{"formula": "Ca₂HfZrSbP₃", "sg": "Pm", "case": "4 GPa", "xc": "DFT (r2SCAN)", "cell parameter a [Å]": 6.723, "length of lattice vector b [Å]": 3.855, "cell length c [Å]": 7.071, "crystal density [g/cc]": 5.391, "average nearest-neighbor distance ⟨d_NN⟩ [Å]": 2.695, "minimum distance from Hf to its nearest neighbors [Å]": 2.585}
{"formula": "two-layer pseudowollastonite (calcium metasilicate)", "sg": "C2/c", "xc": "revPBE0", "calculated bandgap [eV]": 7.5}
{"formula": "CaMn₂As₂", "sg": "P2₁/m", "xc": "MS0", "magnetic moment [μB per atom]": 1.2}
{"formula": "YFe₂GeSi", "sg": "I4mm", "case": "under biaxial strain of -0.75% in the (001) plane", "xc": "r²SCAN+SOC", "remark": "doubtful: the cells may be in different spin or electronic states, so their differences needn't come from the stated change", "largest local magnetic moment (spin contribution) [μ_B]": 1.961, "maximum on-site orbital magnetic moment (absolute value) [μ_B]": 0.048}
{"formula": "monoclinic HfO2", "sg": "P21/c", "case": "at 6 GPa", "xc": "PET-MAD-S 1.6 (machine-learned potential)", "isotropic average of the lattice thermal conductivity tensor at 300 K [W/(m K)]": 14.88, "lattice thermal conductivity (κ_xx + κ_yy + κ_zz)/3 at 300 K with one isotope per element [W/(m K)]": 14.95, "lab value": "HfO2 (monoclinic, P21/c) at ambient pressure: thermal conductivity 1.67 W/(m K) (311 K)"}
{"formula": "InSiTe₃", "sg": "C2/m", "xc": "r²SCAN+rVV10", "formation energy [eV per atom]": -0.3}
{"formula": "Sr₃W₂O₉", "sg": "R3̄m", "xc": "DFT (r2SCAN)", "electron effective mass [m_0]": 0.79}
{"formula": "Cu₂AlBS₄", "sg": "I4̄", "case": "under biaxial strain of -0.8% in the (001) plane", "xc": "HISS", "remark": "without LO-TO splitting", "maximum zone-center phonon frequency (no LO-TO splitting) [cm^-1]": 668}
{"formula": "TiRh₂", "sg": "Cmmm", "case": "under biaxial strain of -0.5% in the (001) plane", "xc": "DFT (r2SCAN)", "lowest optical phonon frequency at Γ (imaginary shown as negative) [cm^-1]": 95.13}
{"formula": "dinickel germanide", "sg": "P6̄2m", "xc": "DFT (r2SCAN)", "bulk resistivity at room temperature [uOhm cm]": 17}
{"formula": "Ir4In4AlB", "sg": "C2/m", "xc": "PET-OMAD-S (machine-learned potential)", "lowest optical phonon frequency at Γ (imaginary shown as negative) [cm^-1]": 72.38}
{"formula": "Cs₂NaZnF₆", "sg": "Fm3̄m", "case": "8 GPa", "xc": "DFT (LDA)", "calculated bandgap [eV]": 0.0}
{"formula": "Rh2CdMg3", "sg": "Cmmm", "xc": "DFT (r2SCAN)", "lowest optical phonon frequency at Γ (imaginary shown as negative) [cm^-1]": 61.80}
{"formula": "LaCo₂GeP", "sg": "I4mm", "xc": "DFT (r2SCAN)", "volume [Å³ per atom]": 16}
{"formula": "ScPt2In", "sg": "Fm-3m", "xc": "TPSS", "density of states within about 0.2 eV of the Fermi energy [states/eV per atom]": 0.450, "mean Fermi speed [10⁵ m/s]": 7.448}
{"formula": "W₂Pt₃", "sg": "I4/mmm", "xc": "DFT (LDA)", "formation energy [eV per atom]": -0.3}
{"formula": "TaVN2", "sg": "Pmma", "xc": "hybrid DFT (HSE06)", "calculated bandgap [eV]": 0.0}
{"formula": "SrCa₂LaNi", "sg": "P4/mmm", "xc": "MS1", "volume [Å³ per atom]": 37}
{"formula": "Cd₂Ga₂O₅", "sg": "R3m", "xc": "HSE12", "volume [Å³ per atom]": 12}
{"formula": "HfZrCN", "sg": "P-6m2", "xc": "DFT-PBEsol", "elastic stiffness c33 [GPa]": 530.2, "elastic stiffness c44 [GPa]": 119.1, "isotropic Poisson ratio (VRH)": 0.247, "v_L (polycrystal) [km/s]": 6.642, "polycrystalline transverse sound velocity [km/s]": 3.848, "Debye temperature from elastic constants [K]": 554.3}
{"formula": "Mg₄Pt₃AuGa₂", "sg": "C2", "case": "under biaxial strain of +3% in the (001) plane", "xc": "DFT (r2SCAN)", "density of states within about 0.2 eV of the Fermi energy [states/eV per atom]": 0.287, "energy difference ΔE with respect to the unstrained lattice [meV atom⁻¹]": 16.00, "mean biaxial stress (tension positive) [GPa]": 4.665}
{"formula": "Ta2CrRu", "sg": "P4/mmm", "xc": "BLYP", "lowest optical phonon frequency at Γ (imaginary shown as negative) [cm^-1]": 87.54}
{"formula": "TlGa₃Al₂P₆", "sg": "P3m1", "xc": "DFT-PBEsol", "remark": "without LO-TO splitting", "maximum zone-center phonon frequency (no LO-TO splitting) [cm^-1]": 451}
{"formula": "SrNiBr₆", "sg": "R3̄m", "xc": "hybrid DFT (HSE06)", "remark": "doubtful: it relaxed to a cell whose proportions differ from the given one's by over 8%", "elastic stiffness c33 [GPa]": 48.52, "elastic stiffness c44 [GPa]": 3.52, "isotropic Poisson ratio (VRH)": 0.276, "v_L (polycrystal) [km/s]": 1.573, "polycrystalline transverse sound velocity [km/s]": 0.875, "Debye temperature from elastic constants [K]": 88.93}
{"formula": "ordered Sc₀.₅In₀.₅N", "sg": "R3̄m", "xc": "WC", "formation energy [eV per atom]": -1.2}
{"formula": "MnFeIn₂", "sg": "Fm3̄m", "xc": "hybrid DFT (HSE06)", "density of states within about 0.2 eV of the Fermi energy [states/eV per atom]": 0.343, "DOS spin polarization near E_F [%]": -15.38, "largest local magnetic moment (spin contribution) [μ_B]": 4.354}
{"formula": "Na2PtO2", "sg": "P-3m1", "case": "on the lattice of Na2NiO2", "xc": "PBEsol+SOC", "density of states within about 0.2 eV of the Fermi energy [states/eV per atom]": 0.786}
{"formula": "B2 ruthenium aluminide", "sg": "Pm3̄m", "case": "under biaxial strain of -0.5% in the (110) plane", "xc": "vdW-DF-cx", "volume [Å³ per atom]": 13, "lab value": "unstrained RuAl (Pm-3m): volume 13.39 Å³/atom (diffraction)"}
{"formula": "rhombohedral molybdenum disulfide", "xc": "CHGNet 0.3.0+D3(BJ) (machine-learned potential)", "volume [Å³ per atom]": 17, "lab value": "volume 17.61 Å³/atom (diffraction)"}
{"formula": "Ba₂Y₂O₅", "sg": "C2/m", "xc": "hybrid DFT (HSE06)", "formation energy [eV per atom]": -3.2}
{"formula": "ruthenium monoboride", "sg": "Immm", "xc": "WC", "calculated bandgap [eV]": 0.0}
{"formula": "MgCd₂HgTe₄", "sg": "P3m1", "xc": "DFT-PBEsol", "lowest optical phonon frequency at Γ (imaginary shown as negative) [cm^-1]": 20.54, "isotropic average of the lattice thermal conductivity tensor at 300 K [W/(m K)]": 2.277, "κ_lat ⊥ c at 300 K [W/(m K)]": 2.503, "lattice thermal conductivity (κ_xx + κ_yy + κ_zz)/3 at 300 K with one isotope per element [W/(m K)]": 2.303}